First-principles data

LaCuOSe (P4/nmm), biaxial ε_∥ = -1%, (110) plane | AM05 | direction-averaged hole mass m_h (harmonic mean): 0.564 m₀ | total energy per atom referenced to zero strain: 1.487 meV/atom | mean in-plane stress σ_∥ (positive = tensile): -1.358 GPa [experimental value: LaCuOSe (P4/nmm): hole mass 1.6 m_e (film, 1.7e+21 carriers per cm³, Mg-doped, degenerate, Drude analysis with Hall data, free-carrier absorption)]
CdZn4O5 (Cm) | PBEsol | volume: 12.6 Å³ per atom
AuAl (Pm-3m) | MACE-MPA-0 (machine-learned potential) | volume: 16.7 Å³ per atom
NaCl-type BaTe | LDA | Poisson's ratio (Voigt–Reuss–Hill average): 0.270 | v_L (polycrystal): 3.351 km/s | polycrystalline transverse sound velocity: 1.880 km/s | Debye temperature from elastic wave velocities: 180.6 K
AlGaAs2 (P-4m2), on the lattice of AlGaP2 | HSE06@PBE | computed E_gap: 1.92 eV
Ni3Sn2Bi2 (Cm) | PBE | minimum first-shell distance around Ni: 2.556 Å | maximum first-shell bond length around nickel: 3.191 Å
Fe (Fm-3m) | LDA (remark: doubtful) | second-order elastic constant C44: 279.9 GPa | Poisson's ratio (Voigt–Reuss–Hill average): 0.256 | v_L (polycrystal): 7.970 km/s | polycrystalline transverse sound velocity: 4.563 km/s | Debye temperature from elastic wave velocities: 709.5 K [experimental value: Fe (Im-3m): longitudinal speed of sound 5.95 km/s (298 K, electrolytic iron), transverse speed of sound 3.23 km/s (293 K, isotropic solid); Fe (cubic): Poisson's ratio 0.2945 (298 K); Fe (α, Im-3m): Debye temperature 470 K (bulk)]
cubic InN | PET-OMat-S (machine-learned potential) | relative energy vs. the wurtzite polymorph: 4.96 meV/atom
NbTiGa6 (C2/m) | PET-MAD-S 1.6 (machine-learned potential) (remark: without LO-TO splitting) | ω_max(Γ): 264 cm^-1
HfSiSe (P4/nmm), +2% (001) biaxial strain, out-of-plane dimension fixed | PBEsol | softest optical mode frequency at q = 0 (negative if unstable): 87.91 cm^-1
H2MnFeO4 (Pmc2_1), uniaxially strained by -1% along [010] | PET-OMat-S (machine-learned potential) | volume: 8.9 Å³ per atom
NbO2 (Pbcn), in the TiO2 lattice | r2SCAN | density of electronic states g(E) within roughly 0.4 eV on either side of the Fermi level: 0.507 states/eV per atom
Pd (Fm-3m) | optB88-vdW | volume: 15.3 Å³ per atom [experimental value: volume 14.71 Å³/atom (diffraction)]
KCoGe3O8 (C2) | PBE+U | formation enthalpy: -1.96 eV per atom
BiSbSe2Te (P2/m) | rev-vdW-DF2 | computed E_g^dir: 0.327 eV [experimental value: BiSbSe2Te (tetradymite solid solution, R-3m): band gap 0.3 eV (77 K, scanning tunneling spectroscopy)]
GeSn2S2Se4 (P3m1) | rev-vdW-DF2 | formation enthalpy: -0.31 eV per atom
MgCoF4 (Cmmm) | PBEsol | Voigt–Reuss–Hill shear modulus: 42.81 GPa | Hill-averaged Young's modulus: 113.6 GPa | highest spin moment of any atom: 2.684 μ_B | Poisson's ratio (Voigt–Reuss–Hill average): 0.327 | v_L (polycrystal): 6.497 km/s | polycrystalline transverse sound velocity: 3.296 km/s
PtMoS4 (P-3m1), in the PtMoSe4 lattice | rev-vdW-DF2 | mean nearest-neighbour distance: 2.449 Å | mean bond length between the S site and its 3 nearest neighbours: 2.449 Å
InGa2AlSb4 (Pmm2), at 4 GPa | r2SCAN | a-axis length: 4.318 Å | b: 4.323 Å | c lattice constant: 12.23 Å | theoretical density: 5.589 g/cm³ | mean nearest-neighbour distance: 2.629 Å | minimum first-shell distance around Ga: 2.608 Å
M-type LuTaO4 (C2/c) | PBE | a-axis length: 6.940 Å | b: 10.88 Å | c lattice constant: 5.050 Å | theoretical density: 9.700 g/cm³ | mean nearest-neighbour distance: 1.968 Å | conventional-cell β: 131.1 degrees [experimental value: LuTaO4 (phase not stated): density 9.75 g/cm³]
Mn3ZnO4 (R-3m) | PBE | density of electronic states g(E) within roughly 0.2 eV on either side of the Fermi level: 0.416 states/eV per atom | DOS spin polarization near E_F: 56.72 % | highest spin moment of any atom: 4.289 μ_B
BaSiN2 (R3m) | rSCAN | effective mass of electrons: 0.26 m₀
Li4Fe3CoSe8 (R-3m) | PBEsol | DOS spin polarization near E_F: -64.09 % | highest spin moment of any atom: 0.991 μ_B
Al4PAs3 (R3m) | PBEsol | volume: 22.3 Å³ per atom